When Zr3TiTa2Ge4 (#38) is calculated with optB88-vdW, the atomic volume is 18.2 A^3/atom.

When Cs2InBr2Cl3 (#42) is calculated with PBEsol, the atomic volume is 37.2 A^3/atom.

We ran PET-MAD-S 1.6 (machine-learned potential) on Ag2TlInS4 (#82) and found that its atomic volume is 25.1 A^3/atom.

We ran PBEsol on Sr3Hg2Ge2 (#71) and found that its atomic volume is 29.3 A^3/atom.

We ran MS1 on w-BAs and found that its atomic volume is 13.8 A^3/atom. Experiment gives BAs (F-43m) a volume of 13.63 Å³/atom (diffraction).

We ran AM05 on Al3GaTeSeS2 (#6) and found that its atomic volume is 26.4 A^3/atom.

We ran HSE06 on SrMn2Ge2 (#69) and found that its atomic volume is 21.6 A^3/atom.

We ran r2SCAN on SrRuZnP (#129) and found that its atomic volume is 22.1 A^3/atom.

We ran r2SCAN on Ta4Nb3W3 (#38) and found that its atomic volume is 17.3 A^3/atom.

When WSnS3Se (#44) is calculated with r2SCAN, the atomic volume is 23.4 A^3/atom.

When ordered CSi0.5Ge2.5 (#6) is calculated with r2SCAN, the atomic volume is 16.6 A^3/atom.

We ran r2SCAN on CoPt3Ni3 (#44) and found that its atomic volume is 12.9 A^3/atom.

When hR24-WB3 (R-3m) is calculated with SevenNet-0 (machine-learned potential), the atomic volume is 9.3 A^3/atom.

When Pd4Ag (Immm) is calculated with PET-OMAD-S (machine-learned potential), the atomic volume is 14.9 A^3/atom.

When Pt3Al (P4/mbm) is calculated with EAM (force field) (remark: doubtful), the atomic volume is 15.0 A^3/atom.

We ran HSE06 on Sr4SbAsBr2 (#119) and found that its atomic volume is 35.0 A^3/atom.